First-principles data

[DFT-r2SCAN] A15 V3Sb (space group Pm-3n): formation energy = -0.27 eV per atom
[DFT-HSE06] cadmium telluride (space group Pnnm): calculated least direct gap = 1.64 eV; vs expt.: CdTe (zincblende, F-43m): band gap 1.49 eV (298 K, direct)
[r2SCAN+U] Ga3CrO6 (space group P2_1/m): Young's modulus = 214 GPa
[DFT-r2SCAN] calcium iridate (space group P2_1/c): formation energy = -1.78 eV per atom
[band alignment in G0W0 (on r2SCAN's bands)] TlGa2(BO3)3 (space group Cc), (010) slab (remark: a learned potential puts a cut that couldn't be used 0.24 J/m² lower): ionisation energy by G0W0 = 9.23 eV, electron affinity by G0W0 at the most stable face = 4.41 eV
[DFT-r2SCAN] Rb2GdScO4 (space group Pbcm): formation energy = -2.88 eV per atom
[DFT-r2SCAN] Eu2Te4O11 (space group C2/c): shear modulus = 36 GPa, Young's modulus = 87 GPa
[DFT-r2SCAN] Ni3IrPt2 (space group C2/m): density = 15.96 g/cm³, energy above competing phases = 37 meV/atom, cohesive energy = 5.47 eV/atom, states at Fermi level = 0.68 per eV per atom
[r2SCAN+rVV10] Li3Zn4In2AlS10 (space group P1), (101) slab (remark: may be polar): surface energy = 0.78 J/m²
[DFT-HSE06] thallium(I) oxide (space group Immm): calculated band gap = 0.74 eV
[DFT-r2SCAN] Zr2CdO (space group P63/mmc), (10-11) surface: surface energy = 1.22 J/m²
[DFT-HSE06] yttrium ruthenate pyrochlore: calculated band gap = 1.58 eV
[DFT-r2SCAN] Dy4Be3Al3As9 (space group P-3m1), (30-31) slab (remark: 4f levels left out): ionization energy = 4.50 eV
[DFT-HSE06] MgCd3Te4 (space group P-43m): calculated band gap = 1.93 eV
[r2SCAN+rVV10] Ba4Sr2C9 (space group C2/m): shear modulus = 26 GPa, Young's modulus = 69 GPa
[r2SCAN+rVV10] TlZn2Cl5 (space group Fd-3m), (111) surface: surface energy = 0.21 J/m²
[DFT-r2SCAN] barium trititanate (space group C2/c), (10-1) slab: surface energy = 0.83 J/m²
[DFT-r2SCAN] SrCaEr6Ir14Si14 (space group Pmm2): volume = 16.9 Å³ per atom
[DFT-HSE06] K6LiMg4AlSb2As4 (space group C222): calculated least direct gap = 1.82 eV, calculated band gap with spin-orbit coupling = 1.67 eV
[DFT-r2SCAN] Pd3Cu (space group Cmmm), (201) slab: adsorption energy of F by r2SCAN = 0.19 eV
[DFT-r2SCAN] KCuS (space group Pnma), (101) surface: surface energy = 0.27 J/m²
[optB86b-vdW] germanium telluride (space group P6_3mc): density = 5.86 g/cm³, energy above competing phases = 13 meV/atom, states at Fermi level = 0.06 per eV per atom; vs expt.: GeTe (rhombohedral, low-temperature, R3m): density 6.2 g/cm³ (experimental density)
[r2SCAN+D4] Bi2OS2 (space group Pnma): formation energy = -0.68 eV per atom
[r2SCAN+rVV10] AgAu2In3O6 (space group C2/m): formation energy = -1.24 eV per atom
[DFT-r2SCAN] Ni5Ge3 (space group C2/c): shear modulus = 65 GPa, Young's modulus = 174 GPa
[BEEF-vdW] Y10Pt5Bi (space group P4/nbm) (remark: the magnetic order is undecided): largest atomic moment = 0.05 μB, magnetisation = 0.02 T, size of the spin polarisation at Fermi level = 3 %
[r2SCAN+U] Ni2In2O7 (space group Fd-3m): volume = 10.0 Å³ per atom
[DFT-r2SCAN] K2Zn(SO4)2·6H2O (space group P2_1/c): bulk modulus = 28 GPa
[DFT-r2SCAN] Sr3Nb2O7 (space group Cmcm): volume = 14.0 Å³ per atom
[r2SCAN+U+rVV10] NaGdTi16Ge14O48 (space group R3): volume = 13.3 Å³ per atom
[DFT-HSE06] Ga3AlO6 (space group P-1): calculated least direct gap = 4.66 eV, density = 5.42 g/cm³, energy above competing phases = 2 meV/atom; vs expt.: Al0.5Ga1.5O3 (alloy, monoclinic beta, C2/m): band gap 5.15 eV (film, XPS energy loss onset)
[DFT-r2SCAN] LiCuP2N4 (space group I-4): bulk modulus = 184 GPa